{"compound": "CrTaO4", "space_group": "P42/n", "method": "r2SCAN+U", "modulus of rigidity [GPa]": 40, "Young's modulus [GPa]": 108, "experimental value": "CrTaO4 (alloy, P42/mnm): shear modulus = 107 GPa, Young's modulus = 268 GPa"}
{"compound": "Co₃Cu₁₃Mg₆O₂₆RhSb₃", "space_group": "R3, no. 146", "method": "r2SCAN+U", "modulus of rigidity [GPa]": 58, "Young's modulus [GPa]": 152}